Calculated properties

formula & space group & system & functional & result & lab value \\
\hline
lanthanum scandium oxide LaScO$_3$ & P2$_1$/m & - & GGA-PBEsol & cell volume per atom 16 A^3/atom & LaScO3 (Pnma): volume 13.31 Å³/atom (diffraction) \\
yttrium palladium phosphide Y$_2$Pd$_6$P$_3$ & P31m & neutral Y antisite on the Pd site (3-fold site), 33-atom cell & r²SCAN-L & electronic DOS in a window of about ±0.4 eV centered on the Fermi energy 0.443 states/eV per atom & - \\
cesium strontium zinc selenide Cs$_2$SrZn$_2$Se$_4$ & C2/m & (010) slab, 8.4 Å film & GGA-PBEsol & E$_{vac}$ − E$_{CBM}$ 2.6 eV & - \\
CdPbOCl$_2$ (010) surface & P2$_1$/c & 12.0 Å film & r²SCAN+rVV10 & computed minimum vertical band gap 3.793 eV & - \\
Ti-V compound Ti$_3$V & Cmcm & (110) slab, 10.8 Å film & LDA & electronic DOS in a window of about ±0.2 eV centered on the Fermi energy 1.461 states/eV per atom & - \\
MgZn3S4 & P-43m & As substituting for S, 1 in 16 & LDA & net μ$_{spin}$ per cell 0.999 μ_B; maximum atom-resolved spin moment 0.506 μ_B & - \\
Ba3Ag4Sn2 & C2/m & (110) surface, 8.9 Å film & GGA-PBEsol & electronic DOS in a window of about ±0.2 eV centered on the Fermi energy 0.834 states/eV per atom & - \\
SnGeSi$_4$ & P3m1 & - & HSEsol & electronic DOS in a window of about ±0.4 eV centered on the Fermi energy 0.042 states/eV per atom & - \\